Calculated properties

Within DFT (PBEsol), HfO2 [Pca21] is found to have a VRH shear modulus G of 118.8 GPa, an aggregate Young's modulus Y (VRH) of 304.2 GPa, a polycrystalline Poisson's ratio ν (Hill average) of 0.280, a polycrystalline longitudinal sound velocity of 6.028 km s⁻¹ and an aggregate shear-wave velocity V$_S$ of 3.332 km s⁻¹. In the lab, HfO2 (P21/c) shows a shear modulus of 109.2 GPa (powder, sonic resonance at room temperature). In the lab, HfO2 (monoclinic, P21/c) shows a Young's modulus of 240 GPa (298 K). In the lab, HfO2 (phase not stated) shows a Poisson's ratio of 0.2.
TiCo$_3$Al$_2$ [P4/mmm] was studied in MACE-MPA-0 (machine-learned potential), where its VRH shear modulus G equals 87.44 GPa, its aggregate Young's modulus Y (VRH) equals 224.5 GPa, its c$_{11}$ equals 236.9 GPa, its c$_{12}$ equals 143.3 GPa, its c$_{13}$ equals 129.2 GPa and its c$_{33}$ equals 282.3 GPa.
ScGa2YN4 [Pmm2] was studied in PET-OMat-S (machine-learned potential), where its VRH shear modulus G equals 42.75 GPa, its aggregate Young's modulus Y (VRH) equals 115.9 GPa, its polycrystalline Poisson's ratio ν (Hill average) equals 0.356, its polycrystalline longitudinal sound velocity equals 6.264 km s⁻¹, its aggregate shear-wave velocity V$_S$ equals 2.965 km s⁻¹ and its Debye characteristic temperature from elastic data equals 411.5 K.
Within SevenNet-l3i5 (machine-learned potential), ordered Hf$_{0.5}$Ti$_{0.5}$ZrPtSi$_3$ [Cm] is found to have a VRH shear modulus G of 44.59 GPa, an aggregate Young's modulus Y (VRH) of 121.1 GPa, a polycrystalline Poisson's ratio ν (Hill average) of 0.357, a polycrystalline longitudinal sound velocity of 5.026 km s⁻¹, an aggregate shear-wave velocity V$_S$ of 2.367 km s⁻¹ and a Debye characteristic temperature from elastic data of 309.5 K.
Within PET-OMat-S (machine-learned potential), Rh$_7$Co [Fm$\bar{3}$m] (remark: not the ground state) is found to have a VRH shear modulus G of 135.6 GPa, an aggregate Young's modulus Y (VRH) of 338.3 GPa, a c$_{11}$ of 351.6 GPa, a c$_{12}$ of 159.3 GPa, a c$_{44}$ of 170.6 GPa and a polycrystalline Poisson's ratio ν (Hill average) of 0.248.
Within SevenNet-l3i5 (machine-learned potential), Rh5PtAl6 [Cmmm] is found to have a VRH shear modulus G of 40.31 GPa, an aggregate Young's modulus Y (VRH) of 113.0 GPa, a polycrystalline Poisson's ratio ν (Hill average) of 0.401, a polycrystalline longitudinal sound velocity of 5.289 km s⁻¹, an aggregate shear-wave velocity V$_S$ of 2.147 km s⁻¹ and a Debye characteristic temperature from elastic data of 301.8 K.
Pb$_4$HgSeTe$_4$ [I4/mmm] was studied in GFN1-xTB (tight binding), where its VRH shear modulus G equals 43.05 GPa, its aggregate Young's modulus Y (VRH) equals 111.2 GPa, its c$_{11}$ equals 148.6 GPa, its c$_{12}$ equals 122.6 GPa, its c$_{13}$ equals 1.26 GPa and its c$_{33}$ equals 255.4 GPa.
Within PET-OMat-S (machine-learned potential), YRuIn$_5$ [P4/mmm] is found to have a VRH shear modulus G of 32.92 GPa, an aggregate Young's modulus Y (VRH) of 85.63 GPa, a c$_{11}$ of 118.3 GPa, a c$_{12}$ of 43.22 GPa, a c$_{13}$ of 53.30 GPa and a c$_{33}$ of 108.0 GPa.
Within DFT (PBEsol), Ba$_2$BiAsO$_6$ [Fm$\bar{3}$m] is found to have a VRH shear modulus G of 67.06 GPa, an aggregate Young's modulus Y (VRH) of 173.4 GPa, a polycrystalline Poisson's ratio ν (Hill average) of 0.293, a polycrystalline longitudinal sound velocity of 5.504 km s⁻¹, an aggregate shear-wave velocity V$_S$ of 2.977 km s⁻¹ and a Debye characteristic temperature from elastic data of 406.9 K.
Na2LiGaF6 [Fm-3m] was studied in DFT (PBEsol), where its VRH shear modulus G equals 32.47 GPa, its aggregate Young's modulus Y (VRH) equals 82.11 GPa, its c$_{11}$ equals 99.12 GPa, its c$_{12}$ equals 37.60 GPa and its c$_{44}$ equals 33.66 GPa.
Within MACE-MPA-0 (machine-learned potential), Rh$_7$Sn$_3$ [C2/m] is found to have a VRH shear modulus G of 69.11 GPa, an aggregate Young's modulus Y (VRH) of 184.8 GPa, a polycrystalline Poisson's ratio ν (Hill average) of 0.337, a polycrystalline longitudinal sound velocity of 4.989 km s⁻¹, an aggregate shear-wave velocity V$_S$ of 2.473 km s⁻¹ and a Debye characteristic temperature from elastic data of 329.2 K.
ordered Rb$_2$Zn$_{0.5}$Cd$_{0.5}$Ge$_{0.5}$Sn$_{0.5}$ [Cm] was studied in MACE-MPA-0 (machine-learned potential), where its VRH shear modulus G equals 4.46 GPa, its aggregate Young's modulus Y (VRH) equals 11.81 GPa, its polycrystalline Poisson's ratio ν (Hill average) equals 0.326, its polycrystalline longitudinal sound velocity equals 2.143 km s⁻¹, its aggregate shear-wave velocity V$_S$ equals 1.090 km s⁻¹ and its Debye characteristic temperature from elastic data equals 106.9 K.
Within DFT (r2SCAN), TiPdSi [Pnma] is found to have a VRH shear modulus G of 94.31 GPa, an aggregate Young's modulus Y (VRH) of 240.5 GPa, a polycrystalline Poisson's ratio ν (Hill average) of 0.275, a polycrystalline longitudinal sound velocity of 6.653 km s⁻¹, an aggregate shear-wave velocity V$_S$ of 3.705 km s⁻¹ and a Debye characteristic temperature from elastic data of 501.5 K.
Within PET-MAD-S 1.6 (machine-learned potential), InGeTe$_2$ [Fd$\bar{3}$m] is found to have a VRH shear modulus G of 23.99 GPa, an aggregate Young's modulus Y (VRH) of 60.75 GPa, a highest zone-center phonon frequency of the computed cell of 141.7 1/cm, a total energy with respect to the R$\bar{3}$m-ordered phase of -0.062 meV/atom, a polycrystalline Poisson's ratio ν (Hill average) of 0.266 and a polycrystalline longitudinal sound velocity of 3.414 km s⁻¹.
Zn4Be3Se3Te4 [R3m] was studied in PET-MAD-S 1.6 (machine-learned potential), where its VRH shear modulus G equals 32.03 GPa, its aggregate Young's modulus Y (VRH) equals 80.61 GPa, its c$_{11}$ equals 103.4 GPa, its c$_{12}$ equals 33.54 GPa, its c$_{13}$ equals 27.87 GPa and its c$_{33}$ equals 115.0 GPa.
ZrPt$_3$Ge$_2$Si$_2$ [Pm] was studied in MACE-MPA-0 (machine-learned potential), where its VRH shear modulus G equals 37.36 GPa, its aggregate Young's modulus Y (VRH) equals 101.7 GPa, its polycrystalline Poisson's ratio ν (Hill average) equals 0.361, its polycrystalline longitudinal sound velocity equals 4.051 km s⁻¹, its aggregate shear-wave velocity V$_S$ equals 1.891 km s⁻¹ and its Debye characteristic temperature from elastic data equals 244.4 K.
V$_2$MoCrN$_4$ [P$\bar{6}$m2] was studied in SevenNet-l3i5 (machine-learned potential), where its VRH shear modulus G equals 130.3 GPa, its aggregate Young's modulus Y (VRH) equals 342.0 GPa, its c$_{11}$ equals 458.4 GPa, its c$_{12}$ equals 217.1 GPa, its c$_{13}$ equals 164.2 GPa and its c$_{33}$ equals 770.8 GPa.
SrMgNiPdSi$_2$ [P2$_1$/m] was studied in PET-OMat-S (machine-learned potential), where its VRH shear modulus G equals 40.78 GPa, its aggregate Young's modulus Y (VRH) equals 103.8 GPa, its highest zone-center phonon frequency of the computed cell equals 339.3 1/cm, its total energy with respect to the P2/m-ordered phase equals -0.376 meV/atom, its polycrystalline Poisson's ratio ν (Hill average) equals 0.272 and its polycrystalline longitudinal sound velocity equals 5.140 km s⁻¹.
K$_5$AuP$_2$ [R$\bar{3}$m] was studied in DFT (PBEsol), where its VRH shear modulus G equals 9.13 GPa, its aggregate Young's modulus Y (VRH) equals 24.05 GPa, its c$_{11}$ equals 38.60 GPa, its c$_{12}$ equals 19.05 GPa and its c$_{13}$ equals 6.62 GPa.
NaSeO$_4$ [P$\bar{1}$] was studied in MACE-MPA-0 (machine-learned potential), where its VRH shear modulus G equals 14.02 GPa, its aggregate Young's modulus Y (VRH) equals 36.03 GPa, its polycrystalline Poisson's ratio ν (Hill average) equals 0.284, its polycrystalline longitudinal sound velocity equals 3.920 km s⁻¹, its aggregate shear-wave velocity V$_S$ equals 2.152 km s⁻¹ and its Debye characteristic temperature from elastic data equals 288.5 K.
Within EAM (force field), Co$_4$PtCu [P$\bar{6}$] is found to have a VRH shear modulus G of 60.85 GPa, an aggregate Young's modulus Y (VRH) of 165.1 GPa, a c$_{11}$ of 256.9 GPa, a c$_{12}$ of 165.3 GPa, a c$_{13}$ of 133.9 GPa and a c$_{33}$ of 349.2 GPa.
Ti4ZrFe5 [P4/mmm] (at 6 GPa) was studied in PET-OMat-S (machine-learned potential), where its VRH shear modulus G equals 86.15 GPa, its aggregate Young's modulus Y (VRH) equals 226.1 GPa, its c$_{11}$ equals 355.8 GPa, its c$_{12}$ equals 103.4 GPa, its c$_{13}$ equals 137.0 GPa and its c$_{33}$ equals 341.6 GPa.
SrIn [P63/mmc] was studied in hybrid DFT (HSE06), where its VRH shear modulus G equals 13.45 GPa, its aggregate Young's modulus Y (VRH) equals 33.39 GPa, its E − E(R$\bar{3}$m) equals 42.65 meV/atom, its polycrystalline Poisson's ratio ν (Hill average) equals 0.241, its polycrystalline longitudinal sound velocity equals 3.141 km s⁻¹ and its aggregate shear-wave velocity V$_S$ equals 1.835 km s⁻¹.
Te [P41] was studied in DFT (LDA), where its VRH shear modulus G equals 20.91 GPa, its aggregate Young's modulus Y (VRH) equals 48.63 GPa and its polycrystalline Poisson's ratio ν (Hill average) equals 0.163. In the lab, Te (P3121) shows a Young's modulus of 41.369 GPa. In the lab, Te (hexagonal, P3121) shows a Poisson's ratio of 0.33. In the lab, Te (trigonal, P3121) shows a shear modulus of 15.5 GPa (polycrystal, 293 K).
Within DFT (r2SCAN), WCo$_2$Pt [P4/mmm] (remark: doubtful: a missing or small moment may come from starting with too little spin, or none) is found to have a VRH shear modulus G of 147.7 GPa, an aggregate Young's modulus Y (VRH) of 381.4 GPa, a c$_{11}$ of 480.3 GPa, a c$_{12}$ of 219.7 GPa, a c$_{13}$ of 233.1 GPa and a c$_{33}$ of 412.8 GPa.
Within SevenNet-l3i5 (machine-learned potential), MnPbSb$_2$O$_8$ [Cmmm] is found to have a VRH shear modulus G of 57.65 GPa, an aggregate Young's modulus Y (VRH) of 151.7 GPa, a polycrystalline Poisson's ratio ν (Hill average) of 0.316, a polycrystalline longitudinal sound velocity of 5.640 km s⁻¹, an aggregate shear-wave velocity V$_S$ of 2.927 km s⁻¹ and a Debye characteristic temperature from elastic data of 414.4 K.
Within DFT (PBEsol), ReIr$_3$ [P6$_3$/mmc] is found to have a VRH shear modulus G of 181.6 GPa, an aggregate Young's modulus Y (VRH) of 473.0 GPa, a c$_{11}$ of 685.6 GPa, a c$_{12}$ of 240.1 GPa, a c$_{13}$ of 248.2 GPa and a c$_{33}$ of 743.7 GPa.
Within DFT (PBEsol), PbSnTe$_2$ [P4/mmm] is found to have a VRH shear modulus G of 28.67 GPa, an aggregate Young's modulus Y (VRH) of 71.21 GPa, a c$_{11}$ of 82.88 GPa, a c$_{12}$ of 51.58 GPa, a c$_{13}$ of 3.31 GPa and a c$_{33}$ of 132.1 GPa.
BeGePSb [Cc] was studied in DFT (PBEsol), where its VRH shear modulus G equals 49.38 GPa, its aggregate Young's modulus Y (VRH) equals 120.4 GPa, its polycrystalline Poisson's ratio ν (Hill average) equals 0.219, its polycrystalline longitudinal sound velocity equals 5.408 km s⁻¹, its aggregate shear-wave velocity V$_S$ equals 3.243 km s⁻¹ and its Debye characteristic temperature from elastic data equals 388.9 K.
Within SevenNet-0 (machine-learned potential), RbKMg$_2$BiSb [Aem2] is found to have a VRH shear modulus G of 9.27 GPa, an aggregate Young's modulus Y (VRH) of 23.53 GPa, a highest zone-center phonon frequency of the computed cell of 217.4 1/cm, a total energy with respect to the Imm2-ordered phase of -0.641 meV/atom, a polycrystalline Poisson's ratio ν (Hill average) of 0.270 and a polycrystalline longitudinal sound velocity of 2.740 km s⁻¹.
PdCo3Ni3 [R3m] was studied in SevenNet-0 (machine-learned potential), where its VRH shear modulus G equals 61.55 GPa, its aggregate Young's modulus Y (VRH) equals 168.6 GPa, its c$_{11}$ equals 334.7 GPa, its c$_{12}$ equals 191.7 GPa, its c$_{13}$ equals 137.9 GPa and its c$_{33}$ equals 342.9 GPa.
Within PET-MAD-S 1.6 (machine-learned potential), Zr$_5$Bi [Cmmm] is found to have a VRH shear modulus G of 29.11 GPa, an aggregate Young's modulus Y (VRH) of 78.70 GPa, a polycrystalline Poisson's ratio ν (Hill average) of 0.352, a polycrystalline longitudinal sound velocity of 4.008 km s⁻¹, an aggregate shear-wave velocity V$_S$ of 1.915 km s⁻¹ and a Debye characteristic temperature from elastic data of 224.9 K.